1. LiYbSn (space group P6<sub>3</sub>/mmc, hexagonal): r²SCAN K<sub>0</sub> 42 GPa
2. LuVO4 (space group P4/nbm): r²SCAN K<sub>0</sub> 163 GPa [measured: LuVO4 (I41/amd): bulk modulus 147 GPa (powder, high-pressure X-ray diffraction in methanol-ethanol)]